Lattice constant a, by material and method

Zr3C2Sn (P63/mmc)
- calculated, DFT-r2SCAN: 3.37 Å
- lab: 3.358 Å (polycrystal)

Na3As (P63/mmc)
- calculated, DFT-PBE: 5.09 Å
- calculated, DFT-PBEsol: 5.043 Å
- lab: 5.098 Å (AsNa3 type (hP8))
- lab: 5.1 Å (hP8)

M6C-type W3Fe3C
- calculated, DFT-PBE: 11.05 Å
- lab: 11.06 Å (cubic)
- lab: 11.087 Å
- lab: 11.04 Å (cubic)

B2 ScAg
- calculated, DFT-PBE: 3.437 Å
- calculated, DFT-HSE06: 3.431 Å
- calculated, DFT-PBEsol: 3.383 Å
- calculated, DFT-r2SCAN: 3.417 Å
- calculated, DFT (LDA): 3.339 Å
- lab: 3.412 Å (CsCl type, 298 K)

pyrite FeS2 (Pa-3)
- calculated, DFT-PBEsol: 5.328 Å
- calculated, PBE0: 5.424 Å
- calculated, DFT-r2SCAN: 5.403 Å
- calculated, DFT (LDA): 5.284 Å
- calculated, DFT-HSE06: 5.422 Å
- lab: 5.428 Å (pyrite, X-ray diffraction)

CePd2Si2 (I4/mmm)
- calculated, DFT-PBEsol: 4.132 Å
- lab: 4.24 Å (ThCr2Si2 type)
- lab: 4.237 Å (ThCr2Si2 type, powder diffraction)

VCo2Sn (Fm-3m)
- calculated, DFT-PBEsol: 5.935 Å
- calculated, DFT-PBE: 6.018 Å
- lab: 5.96 Å (L2_1 Heusler)
- lab: 5.98 Å
- lab: 5.994 Å (diffraction)

pyrite NaO2
- calculated, DFT-r2SCAN: 5.382 Å
- lab: 5.49 Å (β, pyrite type)
- lab: 5.46 Å (X-ray diffraction)

ice VIII (H2O)
- calculated, PBE+D3(BJ): 4.7 Å
- lab: 4.678 Å (diffraction)

rock-salt PbSe
- calculated, PBE0: 6.167 Å
- calculated, DFT-HSE06: 6.171 Å
- calculated, DFT-r2SCAN: 6.179 Å
- calculated, r2SCAN-L: 6.195 Å
- calculated, DFT (LDA): 6.038 Å
- lab: 6.124 Å (halite, 298 K)
- lab: 6.117 Å (NaCl type, 300 K)
- lab: 6.124 Å (cubic, 299 K)
- lab: 6.125 Å (cubic)

BaCuSF (P4/nmm)
- calculated, DFT-r2SCAN: 4.092 Å
- calculated, DFT-PBE: 4.122 Å
- calculated, PBE0: 4.113 Å
- calculated, DFT (LDA): 3.982 Å
- calculated, DFT-PBEsol: 4.037 Å
- lab: 4.123 Å

PrNi2Ge2 (I4/mmm)
- calculated, DFT-PBEsol: 4.098 Å
- lab: 4.13 Å (diffraction)
- lab: 4.136 Å (CeAl2Ga2 type)

palladinite (PdO)
- calculated, DFT-PBE: 3.088 Å
- calculated, DFT-r2SCAN: 3.056 Å
- calculated, DFT-PBEsol: 3.034 Å
- lab: 3.043 Å (tetragonal)

MgHfF6 (Fm-3m)
- calculated, DFT-r2SCAN: 7.952 Å
- calculated, DFT-HSE06: 7.942 Å
- lab: 7.916 Å (single crystal, 301 K, single-crystal X-ray diffraction)

half-Heusler LiAuSb
- calculated, DFT-r2SCAN: 6.37 Å
- calculated, DFT (LDA): 6.261 Å
- lab: 6.328 Å (ordered ternary Zintl phase, fcc)

YIr2Si2 (I4/mmm)
- calculated, DFT-PBEsol: 4.037 Å
- calculated, DFT-r2SCAN: 4.062 Å
- calculated, DFT (LDA): 4.013 Å
- lab: 4.048 Å (ThCr2Si2-type (low-temperature polymorph), 300 K, powder XRD)